{"compound": "RuGe", "space_group": "Pm-3m", "system": "Pd substituting for Ru, 1 in 16", "method": "r2SCAN meta-GGA", "lattice constant a [Å]": 3.021, "mean distance from the doped site to its 8 nearest neighbours [Å]": 2.672, "change in volume per atom [%]": 0.857}
{"compound": "rhombohedral B2NP", "space_group": "R3m, #160", "system": "Ge incorporated on the P sublattice (GeP), 1 of 7 replaced", "method": "DFT-LDA", "substitution energy [eV]": 2.45}
{"compound": "orthorhombic Co2MoTa", "space_group": "Cmmm, #65", "system": "Pd incorporated on the Co sublattice (PdCo), Pd doping level: 25%", "method": "DFT (PBE)", "density of states within about 0.4 eV of the Fermi level [states/eV per atom]": 0.879}
{"compound": "cubic BAs", "space_group": "F-43m, #216", "system": "neutral As-site vacancy (VAs), 54-atom host supercell, B-rich regime", "method": "r2SCAN meta-GGA", "formation energy [eV]": 5.45}
{"compound": "rhombohedral AlGaO3 (0001)", "space_group": "R-3, #148", "system": "13.4 Å slab", "method": "PBE0@PBE", "ionization energy [eV]": 8.22}
{"compound": "monoclinic Sb4SSe3Te2", "space_group": "Cm, #8", "method": "rev-vdW-DF2", "remark": "doubtful", "mean electron effective mass [m_e]": 0.27}
{"compound": "rhombohedral MoPBr", "space_group": "R3m, #160", "method": "DFT-LDA", "remark": "doubtful: it includes the strain energy of another functional's geometry", "formation energy [eV/atom]": -0.43}
{"compound": "cubic SrSi2", "space_group": "P4_332, #212", "method": "DFT (PBEsol)", "remark": "doubtful: it includes the strain energy of another functional's geometry", "formation energy [eV/atom]": -0.41, "experiment": "SrSi2 (I41/amd): formation enthalpy = -120.9 kJ/mol (298 K, Knudsen effusion mass spectrometry and weight loss)"}
{"compound": "WC-type MoP (11-20)", "system": "6.4 Å slab", "method": "DFT (PBE)", "density of states within about 0.2 eV of the Fermi level [states/eV per atom]": 0.749}
{"compound": "α-quartz SiO2", "space_group": "P3_121, #152", "method": "LAK", "calculated widest gap near the Fermi level [eV]": 6.361, "calculated gap between filled and empty levels [eV]": 6.361, "experiment": "band gap = 9.0 eV (quartz, approximate)"}
{"compound": "zinc-blende CdSe", "space_group": "F-43m", "system": "(110) surface, 10.8 Å film", "method": "DFT (PBE)", "calculated smallest direct gap [eV]": 1.218, "experiment": "bulk CdSe (sphalerite, F-43m): band gap = 1.7 eV (300 K, direct)"}
{"compound": "rock-salt HfN (001)", "system": "11.3 Å slab", "method": "r2SCAN meta-GGA", "density of states within about 0.2 eV of the Fermi level [states/eV per atom]": 0.301}
{"compound": "WMoSi4", "space_group": "C2/m", "method": "MACE-MPA-0 (machine-learned potential)", "bulk modulus [GPa]": 278}
{"compound": "SnSi3Ge4", "space_group": "P-43m", "method": "DFT (PBE)", "shear modulus (Hill average) [GPa]": 46.61, "Young's modulus (Hill average) [GPa]": 112.7, "energy of mixing from SiGe and SnGe in the F-43m structure [meV/atom]": 41.22, "Poisson's ratio (Hill average)": 0.209, "Vickers hardness (empirical estimate) [GPa]": 7.039, "longitudinal speed of sound in a polycrystal [km/s]": 5.418}
{"compound": "monoclinic Li4SiGeO6", "space_group": "Cm, #8", "method": "r2SCAN meta-GGA", "mean electron effective mass [m_e]": 0.57}
{"compound": "hexagonal Pt2Si3 (0001)", "space_group": "P6_3/mmc, #194", "system": "18.0 Å slab", "method": "PW91", "remark": "doubtful: it includes the strain energy of another functional's geometry", "surface energy [J/m2]": 1.10}
{"compound": "Pb3SO6", "space_group": "P21/m", "system": "sheet, 2 layers", "method": "rev-vdW-DF2", "mean distance to the nearest neighbour [Å]": 1.883, "height between the outermost atoms [Å]": 15.85, "mean spacing of the layers [Å]": 7.925}
{"compound": "zinc-blende HgSe", "space_group": "F-43m", "system": "(110) surface, 15.5 Å film", "method": "DFT (PBE)", "mean distance to the nearest neighbour [Å]": 2.664, "distance between the film's outermost nuclei [Å]": 13.66, "shortest distance between two atoms [Å]": 2.634}
{"compound": "tetragonal Cd2TeSe", "space_group": "P-4m2, #115", "method": "HSE06 hybrid DFT", "remark": "doubtful: it includes the strain energy of another functional's geometry", "energy of mixing from CdTe and CdSe in the F-43m structure [meV/atom]": 15.23}
{"compound": "monoclinic SnGe2SiO8", "space_group": "C2/m, #12", "system": "neutral Sn antisite on the Ge site (SnGe), 36-atom cell, chemical potentials of the pure elements", "method": "r2SCAN meta-GGA", "formation energy [eV]": 0.33}
{"compound": "monoclinic Zn5Mg3O8", "space_group": "Pm, #6", "system": "N incorporated on the O sublattice (NO) (site 2 of 8), 1 of 16 replaced", "method": "PBE+D3(BJ)", "net spin moment of the cell [μB]": 1, "largest spin moment on one atom [μB]": 0.465}
{"compound": "trigonal CrNb2Ta3N6", "space_group": "P3, #143", "method": "DFT (PBEsol)", "formation energy [eV/atom]": -1.15}
{"compound": "orthorhombic TiZrGe2O8", "space_group": "Immm, #71", "system": "Bi incorporated on the Ge sublattice (BiGe), 1 of 6 replaced", "method": "DFT (PBE)", "remark": "doubtful", "net spin moment of the cell [μB]": 0.333, "largest spin moment on one atom [μB]": 0.066}
{"compound": "tetragonal SnSi4Ge5", "space_group": "I-4m2, #119", "system": "neutral native Si interstitial (Si(i)), 30-atom cell, chemical potentials of the pure elements", "method": "r²SCAN+rVV10", "formation energy [eV]": 4.21}